BaMg2SbBi (space group P3m1) was studied in DD-RSH-CAM, where its calculated bandgap equals 1.31 eV.

orthorhombic Ag2 Ge1 S4 Si1 (space group Fmm2, No. 42) was studied in PET-OMat-S (machine-learned potential), where its formation energy from the elements equals -0.33 eV atom⁻¹.

Within PET-OMat-S (machine-learned potential), Hg2SnSiP4 (space group I-4) is found to have a volume of 24.0 Å³ per atom.

Within LAK, SrHOBr (space group P63mc) is found to have a volume of 20.4 Å³ per atom.

tetragonal Al2 Ba1 Te4 (space group P4/nbm, No. 125) was studied in PET-OMAD-S (machine-learned potential), where its volume equals 34.0 Å³ per atom. Experiment gives it a volume of 34.77 Å³/atom (diffraction).

tetragonal P1 Ta1 (space group I4_1md, No. 109) (ε = -2.4% along [110], all other strain components zero) was studied in r2SCAN (remark: without LO-TO splitting), where its top zone-centre optical mode equals 422 1/cm. In the lab, unstrained P1 Ta1 (I41md) shows a highest zone-centre phonon of 411 cm⁻¹ (single crystal, Raman at room temperature).

Within r2SCAN, MnP-type VS ((001) in-plane biaxial strain of -1%) is found to have a minimum optical phonon frequency ω_min at the Γ point (imaginary modes negative) of 135.5 1/cm.

Within r2SCAN, tetragonal Cu1 Rh2 (space group I4/mmm, No. 139) is found to have a calculated bandgap of 0.00 eV.

Within PET-OMat-S (machine-learned potential), hexagonal As1 Na3 Sb2 Sr3 (space group P-62m, No. 189) is found to have a formation energy from the elements of -0.84 eV atom⁻¹.

cubic B1 Ru6 Ti2 (space group Fm-3m, No. 225) was studied in r2SCAN, where its electron-phonon resistivity at 300 K equals 63.1 μΩ cm.

Within PBEsol, trigonal Ag2 Pd3 Pt1 S6 (space group P-3m1, No. 164) is found to have an elastic stiffness constant C44 of 14.45 GPa, a frequency of the highest optical mode at Γ in the computed cell of 348.9 1/cm, a mixing energy relative to Pd2AgS3 and Pt2AgS3 in the P-3m1 structure of -2.457 meV atom⁻¹, a polycrystalline Poisson's ratio ν (Hill average) of 0.367, a longitudinal sound speed in the polycrystalline material of 3.761 km s⁻¹ and a transverse wave speed cT in a polycrystalline solid of 1.723 km s⁻¹.

trigonal Cu2 La1 S4 Y1 (space group P-3m1, No. 164) was studied in r²SCANh, where its calculated minimum vertical band gap equals 3.218 eV.

Within optB88-vdW, rhombohedral Bi1 Ca2 I1 (space group R-3m, No. 166) is found to have a compression modulus of 27 GPa.

Within RPA@r²SCAN, tetragonal Hf1 N2 Sc1 (space group P4/mmm, No. 123) is found to have a formation energy from the elements of -1.99 eV atom⁻¹.

Within PBEsol, CsRbBi2F8 (space group C2) is found to have a minimum optical phonon frequency ω_min at the Γ point (imaginary modes negative) of 34.69 1/cm, an average high-frequency dielectric constant of 2.787 and an isotropically averaged refractive index n(λ → ∞) of 1.669.

LaYSn2 (space group Amm2) was studied in SevenNet-l3i5 (machine-learned potential), where its minimum optical phonon frequency ω_min at the Γ point (imaginary modes negative) equals 50.37 1/cm.